Computed values

With r2SCAN meta-GGA, we obtain for trigonal MoMn8Ru3 (P3m1) a mean atomic volume of 12.9 Å3/atom.
With r2SCAN meta-GGA, we obtain for tetragonal CaMg2Al2 (I4/mmm) a mean atomic volume of 24.1 Å3/atom.
Calculations on trigonal BaSn(PO4)2 (P-3) with r2SCAN meta-GGA yield a mean atomic volume of 13.7 Å3/atom. Experimentally, BaSn(PO4)2 (C2/m) has a volume of 14.13 Å³/atom (293 K, diffraction).
Calculations on monoclinic Ba3Zn4In2 (C2/m) with r2SCAN meta-GGA yield a mean atomic volume of 29.8 Å3/atom.
Calculations on tetragonal Ca2Ru3CuGe4 (P-4m2) with r2SCAN meta-GGA yield a mean atomic volume of 17.9 Å3/atom.
With r2SCAN meta-GGA, we obtain for trigonal Mg2Rh3Bi (P-3m1) a mean atomic volume of 16.0 Å3/atom.
With r²SCAN+rVV10, we obtain for triclinic SrAgBr6 (P-1) a mean atomic volume of 33.6 Å3/atom.
With r²SCAN+rVV10, we obtain for triclinic C4H7N8NaO3 (P-1) a mean atomic volume of 9.4 Å3/atom. Experimentally, C4H7N8NaO3 (P-1) has a volume of 10.25 Å³/atom (298 K, diffraction).
With r2SCAN meta-GGA, we obtain for monoclinic CaZnAl (C2/m) a mean atomic volume of 21.5 Å3/atom.
With r²SCAN+rVV10, we obtain for CePtSb (F-43m) a mean atomic volume of 25.4 Å3/atom.
With r²SCAN+rVV10, we obtain for triclinic C28H36N2 (P-1) a mean atomic volume of 8.6 Å3/atom.
With r2SCAN meta-GGA, we obtain for orthorhombic CsRb2F3 (Immm) a mean atomic volume of 24.0 Å3/atom.